DFT results

- tetragonal tungsten silicide: BEEF-vdW bulk modulus B 222 GPa [lab value: bulk modulus = 222 GPa]
- C40 NbSi2 (space group P6222): RPBE magnetic moment per atom 0.00 μB/atom
- D022 TaPd3 (space group I4/mmm): rev-vdW-DF2 formation energy per atom -0.50 eV/atom [lab value: formation enthalpy = -144.4 kJ/mol, or -0.3742 eV/atom (direct synthesis calorimetry at 1473 K)]
- Bi3(TeO6)(BO3) (space group P63): HSEsol computed energy band gap 3.98 eV
- SbO2 (antimony dioxide) (space group Pna2_1): RPBE formation energy per atom -1.14 eV/atom [lab value: formation enthalpy = -214 kcal/mol for Sb2O4, or -1.55 eV/atom (orthorhombic, 298 K)]
- Rb2Zn3(SeO3)4 (space group P21/c): BLYP mean atomic volume 20.0 Å³/atom [lab value: volume = 17.32 Å³/atom (293 K, diffraction)]
- RbClO3 (rubidium chlorate) (space group R3m): r²SCAN0 highest Γ-point phonon frequency including LO-TO splitting 1096 cm⁻¹
- NdScO3 (neodymium scandium oxide) (space group Pnma): HSE06+D3 isotropic modulus of rigidity 94.0 GPa, isotropic modulus of elasticity E 241 GPa, polycrystalline Poisson's ratio ν 0.282, C11 304 GPa, C12 121 GPa, C13 139 GPa
- defect chalcopyrite HgGa2Se4 (space group I-4): r²SCAN0 mean atomic volume 25.8 Å³/atom
- spinel ZnCr2S4 (space group Fd-3m): PBE+U highest Γ-point phonon frequency including LO-TO splitting 376 cm⁻¹
- forsterite (Mg2SiO4) (space group Pnma): AM05 computed minimum direct energy gap 4.80 eV [lab value: band gap = 8.8 eV (forsterite, 298 K, approximate value)]
- CuSO4 (space group Pnma): PBEsol (remark: of the electrons alone, at long wavelengths) optical refractive index 2.89, n_max − n_min 0.346 [lab value: refractive index = 1.733 (at 589 nm, 298 K)]
- 2H-molybdenum(IV) selenide, on the r2SCAN+rVV10 structure: PBE0 computed minimum direct energy gap 2.45 eV [lab value: smallest direct gap = 1.42 eV (bulk)]
- Al (space group Fm-3m): revTPSS bulk modulus B 87 GPa [lab value: bulk modulus = 70 GPa (approximate)]
- Ti2Ga (space group P63/mmc): rev-vdW-DF2 magnetic moment per atom 0.00 μB/atom
- Ba4Au3Ge20 (space group Pm-3n): AM05 formation energy per atom -0.34 eV/atom
- MAX-phase chromium aluminium carbide: r²SCAN C66 140 GPa
- C15 TaCo2: rev-vdW-DF2 spin moment per Co atom 0.32 Bohr magnetons
- rutile MgF2 (space group P42/mnm), on the r2SCAN structure: G0W0 from PBE computed energy band gap 12.12 eV [lab value: band gap = 12.0 eV]
- rock-salt calcium monotelluride (space group Fm-3m): PBE mean atomic volume 32.8 Å³/atom [lab value: volume = 31.93 Å³/atom (diffraction)]
- NiSO4 (space group Cmcm): rev-vdW-DF2 (remark: in its own antiferromagnetic order) magnetic moment per atom 0.00 μB/atom
- CaC2 (calcium dicarbide) (space group I4/mmm): vdW-DF3-opt2 computed minimum direct energy gap 2.28 eV
- hcp Tm (space group P63/mmc): rev-vdW-DF2 mean atomic volume 29.2 Å³/atom [lab value: volume = 30.10 Å³/atom (diffraction)]
- hcp Hf (space group P63/mmc): HSEsol bulk modulus B 115 GPa [lab value: bulk modulus = 109 GPa (300 K)]
- α-K2Hg3Sn2S8: r²SCAN+rVV10, corrected for spin-orbit coupling formation energy per atom -0.66 eV/atom
- TiOBr (titanium(III) oxybromide) (space group Pmmn): r²SCAN+D3 computed energy band gap 0.29 eV [lab value: band gap = 1.65 eV (bulk)]
- SnGeS3 (space group P2_1/c): HSE06 a 7.928 angstrom, lattice constant b 10.806 angstrom, unit-cell parameter c 6.852 angstrom, ∠(a, c) 105.58 ° [lab value: b = 10.22, c = 6.873 Å (on the paper's own axes)]
- α-lithium iron(II) phosphate: PBE+U mean atomic volume 10.8 Å³/atom [lab value: volume = 10.41 Å³/atom (293 K, diffraction)]
- Co3S4 (cobalt(II,III) sulfide) (space group Fd-3m): HSE06+D3 spin moment per Co atom 2.39 Bohr magnetons
- OsO2 (osmium(IV) oxide) (space group P4_2/mnm): r²SCAN0 computed energy band gap 1.83 eV
- 1T-zirconium(IV) selenide: r²SCAN mean atomic volume 26.9 Å³/atom
- Ba2YTaO6 (barium yttrium tantalate) (space group Fm-3m): PBE0 computed minimum direct energy gap 5.75 eV [lab value: band gap = 4.6 eV (powder, diffuse reflectance)]